We ran r2SCAN+D3(BJ) on TiW2S2Se4 (P3m1, #156) (uniaxial [11-20] strain of -3.6%) and found that its atomic volume is 20 A^3/atom.

We ran DFT-PBEsol on AlFe14Mn (Cmmm, #65) and found that its atomic volume is 11 A^3/atom.

When Zr3Se (Cmcm, #63) is calculated with DFT (r2SCAN), the atomic volume is 21 A^3/atom.

When NbCaO2 (R-3m, #166) is calculated with DFT-PBEsol, the atomic volume is 12 A^3/atom.

We ran MACE-MPA-0 (machine-learned potential) on RuLaGe2 (P21/m, #11) and found that its atomic volume is 21 A^3/atom.

When anti-CdI2-type Ti2O is calculated with PET-OMat-S (machine-learned potential), the atomic volume is 12 A^3/atom.

When V2MgO5 (Cmcm, #63) (under 6 GPa pressure) is calculated with DFT (r2SCAN), the atomic volume is 12 A^3/atom.

When Ga2Co4TaMg (P4/mmm, #123) (uniaxial [110] strain of +2.25%) is calculated with SevenNet-0 (machine-learned potential), the atomic volume is 13 A^3/atom.

When Na2MnSnSe4 (I-4) is calculated with PET-OMat-S (machine-learned potential) (remark: doubtful: it relaxed to a cell whose proportions differ from the given one's by over 8%), the atomic volume is 30 A^3/atom.

We ran DFT (r2SCAN) on HgCs4P2 (R-3m, #166) and found that its atomic volume is 45 A^3/atom.

When zircon VGdO4 (uniaxial [110] strain of +0.5%) is calculated with MACE-MPA-0 (machine-learned potential), the atomic volume is 14 A^3/atom. Experimentally, unstrained VGdO4 (I41/amd) has a volume of 13.86 Å³/atom (293 K, diffraction).

When Al4InN2As3 (I-4m2, #119) is calculated with hybrid DFT (HSE06), the atomic volume is 18 A^3/atom.